| Compound | Symmetry | System | Theory | Remark | Result | observed |
|---|---|---|---|---|---|---|
| HgMnCl$_{4}$ | R-3m | - | r2SCAN+rVV10 | - | E$_{form}$ -1.23 eV atom⁻¹ | - |
| LaMnO$_{3}$ | Imma | - | r2SCAN+U | - | max. atomic moment 3.73 Bohr magnetons; net magnetization 0.77 T; absolute DOS spin polarization at E$_{F}$ 100 %; energetic preference for ferromagnetism over the lowest-lying alternative ordering 93 meV per magnetic atom | LaMnO3 (Pnma): ordered moment = 3.7 μB (for Mn) |
| Sc$_{2}$Pt | Pnma | - | r2SCAN | - | crystallographic density D$_{x}$ 7.75 g/cc; decomposition energy (negative if stable) -69 meV/atom; cohesive energy (E$_{coh}$) 5.63 eV atom⁻¹; N(E$_{F}$) 0.96 per eV per atom | - |
| BaZr(BO3)2 | C2/c | - | r2SCAN | - | crystallographic density D$_{x}$ 4.77 g/cc; decomposition energy (negative if stable) 74 meV/atom; cohesive energy (E$_{coh}$) 6.82 eV atom⁻¹ | - |
| CuSnF6 | P-1 | - | r2SCAN | the magnetic order is undecided | magnetic moment 0.12 Bohr magnetons per atom | - |
| inverse Heusler Mn$_{2}$NiSn | - | - | r2SCAN+rVV10 | - | max. atomic moment 3.81 Bohr magnetons; net magnetization 0.06 T; absolute DOS spin polarization at E$_{F}$ 5 %; energetic preference for ferromagnetism over the lowest-lying alternative ordering -242 meV per magnetic atom | Mn2NiSn (alloy, Fm-3m): saturation moment per atom = 0.7 μB (3 K, SQUID M(H) extrapolated from 7 T to zero field) |
| Sr$_{2}$C$_{2}$S | Cmme | - | r2SCAN | - | average volume per atom 23.0 Å3/atom | - |
| Ca$_{2}$Mn$_{5}$Sn$_{3}$ | I4/mmm | - | r2SCAN | - | average volume per atom 21.8 Å3/atom | - |
| Mg$_{5}$(OH)$_{10}$·18H$_{2}$O | P1 | - | r2SCAN+rVV10 | - | crystallographic density D$_{x}$ 1.92 g/cc; decomposition energy (negative if stable) 26 meV/atom; cohesive energy (E$_{coh}$) 3.79 eV atom⁻¹ | - |
| NbKrIBr4 | P-1 | - | r2SCAN+rVV10 | - | rigidity modulus 5 GPa; modulus of elasticity 13 GPa | - |
| antiperovskite Mn$_{3}$SnN | - | - | r2SCAN | - | stabilisation energy of non-collinear magnetic order with respect to the lowest-energy collinear order 14.9 meV per magnetic atom; energy gain of noncollinear order at fixed geometry 21.6 meV per magnetic atom; E(lowest coplanar or collinear) − E(noncoplanar) 0.0 meV per magnetic atom; energy lowering from the trial's own spin structure to the most stable one found, whether collinear or non-collinear 14.9 meV per magnetic atom; angle between the closest noncollinear magnetic moments 120 deg; net magnetic moment per magnetic atom with unconstrained spin directions 0.00 Bohr magnetons | - |
| MnNiGe | P4/nmm | - | PBE | - | max. atomic moment 2.90 Bohr magnetons; net magnetization 0.88 T; absolute DOS spin polarization at E$_{F}$ 41 %; energetic preference for ferromagnetism over the lowest-lying alternative ordering 96 meV per magnetic atom | - |
| K2RuOsO6 | Fm-3m | - | r2SCAN | - | E$_{form}$ -1.41 eV atom⁻¹ | - |
| ScHfC2 | P4/nmm | - | r2SCAN | - | average volume per atom 12.6 Å3/atom | - |
| Sr$_{8}$NiSn | C2 | - | r2SCAN | - | calculated E$_{gap}$ 0.00 eV | - |
| HfN | P6$_{3}$/mmc | - | r2SCAN | - | crystallographic density D$_{x}$ 13.75 g/cc; cohesive energy (E$_{coh}$) 7.49 eV atom⁻¹; N(E$_{F}$) 0.10 per eV per atom | HfN (Fm-3m): density = 14 g/cm³ (theoretical density); HfN (cubic, Fm-3m): cohesive energy = 7.57 eV per atom (atomization energy from thermochemical data at 298 K) |
| BaCrF6 | R-3m | - | PBE | - | magnetic moment 0.25 Bohr magnetons per atom | - |
| Sn$_{9}$Si$_{16}$O$_{30}$S$_{20}$ | C2 | compare: mixture | PBEsol | - | volume calculated with the PBEsol functional 19.89 Å3/atom; E$_{form}$ at the PBEsol level -1.862 eV atom⁻¹ | - |
| terbium platinum germanide (TbPt3Ge4) | R-3m, no. 166 | - | r2SCAN | 4f moments left out | magnetic moment 0.00 Bohr magnetons per atom | - |
| CuPt$_{2}$O$_{4}$ | P4$_{2}$/mmc | - | r2SCAN | - | bulk modulus K 218 GPa | - |
| Ba$_{8}$YNi | P-3m1 | - | r2SCAN | - | average volume per atom 54.9 Å3/atom | - |
| SrVMnB$_{6}$ | Imm2 | - | r2SCAN | - | max. atomic moment 2.23 Bohr magnetons; net magnetization 0.00 T; absolute DOS spin polarization at E$_{F}$ 0.0 %; energetic preference for ferromagnetism over the lowest-lying alternative ordering -11 meV per magnetic atom | - |
| LiAuS | Cmme | - | HSE06+D3 | - | average volume per atom 17.7 Å3/atom | LiAuS (Fddd): volume = 18.69 Å³/atom (153 K, diffraction) |
| Mg$_{2}$Mn$_{3}$CrO$_{8}$ | P-1 | - | r2SCAN | - | average volume per atom 10.6 Å3/atom | - |